Computed values

Formula  Symmetry  Case  experimental value  Functional  Remark  Result
orthorhombic RhAs (rhodium monoarsenide)  Pnma  -  -  r2SCAN meta-GGA  -  magnetic moment 0.00 μB/atom
orthorhombic NiMgTb  Cmcm  interstitial hydrogen (H_i)  -  r2SCAN meta-GGA  4f moments left out  binding energy of one added H atom 0.42 eV; volume that one added H atom takes up 2.8 Å³; change of the cell's net moment with one H atom added 0.00 μB
NaScSe2  R-3m  interstitial H  -  the study of a defect (r2SCAN+rVV10, against HSE06's band edges)  -  defect's formation energy in mid-gap, under the growth that favours it 2.01 eV
tetragonal AuRhMg  P4/nmm  -  -  r2SCAN meta-GGA  the magnetic order is undecided  largest atomic moment 0.60 μB; magnetisation 0.00 T; size of the spin polarisation at Fermi level 0.0 %; lead of parallel spins over the best other order -1 meV per magnetic atom
SrPt2Si2  P4/nmm  (001) surface  -  r2SCAN meta-GGA  -  surface energy 1.15 J/m2
monoclinic Co3Gd  C2/m  -  Co3Gd (R-3m): saturation moment per atom 0.55 μB  r2SCAN meta-GGA  -  magnetic moment 0.77 μB/atom
trigonal Ag2Pt  P-3m1  (0001) facet  -  r2SCAN meta-GGA  -  surface energy 1.09 J/m2
Al37Ga11N48 doped with germanium  -  -  -  VASP (PBEsol, Makov-Payne)  -  (+/−) depth -0.0308 eV; correlation energy U 0.163 eV; optical ionisation energy 1.54 eV
trigonal CuLuS2  P3m1  -  -  r2SCAN meta-GGA  -  magnetic moment 0.00 μB/atom
tetragonal Ru4Ta5Y  P4/mmm  (001) facet  -  r2SCAN meta-GGA  -  work function 2.23 eV
rhombohedral SnCaN2  R-3m  -  -  a fit to the RPA's screening (on r2SCAN's bands)  -  inverse range of the screening 1.43 Å⁻¹
GaN cell with 1 extra C, 2 missing N and net charge −1 (structure ID 50469e)  -  -  -  Ours   (PBEsol)  -  energy from the start 0.09 eV
trigonal Zn2Be4Ca3As6  P-3m1  -  -  HSE06 hybrid DFT  -  calculated least direct gap 2.12 eV
Cs2PdI2Cl4  I4/mmm  (112) surface  -  r2SCAN+rVV10  -  surface energy 0.25 J/m2
tetragonal Co2LaB2C  I4/mmm  no spin  -  r2SCAN meta-GGA  -  formation energy -0.27 eV/atom
rhombohedral ZrGa2ZnN4  R3m  -  -  a calculation of effective masses (r2SCAN on HSE06's structure, without spin-orbit coupling)  -  hole mass in the lightest direction 0.53 mₑ; hole mass in the heaviest direction 2.08 mₑ; density-of-states mass of the holes 1.54 mₑ; holes' distance to the next band at their edge 0.00 eV; holes' least distance to the next band, among the states near their edge 0.00 eV
orthorhombic PtTaGe  Pnma  -  -  r2SCAN meta-GGA  -  magnetic moment 0.00 μB/atom
cubic SnAuLi2  F-43m  -  volume 16.68 Å³/atom (diffraction)  GGA-PBE  -  volume 17.5 Å³/atom
hexagonal BAs (boron arsenide)  P6_3mc  -  -  r2SCAN meta-GGA  -  formation energy -0.10 eV/atom
ScBe3AlC3  P21/m  -  -  r2SCAN meta-GGA  -  volume 9.1 Å³/atom
Zn2Ga2S5  C2  -  -  r2SCAN+rVV10  -  volume 20.4 Å³/atom
Ge(111) surface with 2/3 ML of Sb and 1/3 ML of H at a strain of +0.7%  -  -  -  GGA-PBEsol  -  grafting energy -0.382 eV per site
trigonal Cu3CsS2  P-3m1  interstitial hydrogen (H_i)  -  the study of a defect (r2SCAN+rVV10, against HSE06's band edges)  -  defect's formation energy in mid-gap, under the growth that favours it 1.56 eV
monoclinic ordered Ge0.75Si0.25O2  C2/m  start: r²SCAN  -  GW (G0W0@r2SCAN)  -  calculated band gap 5.31 eV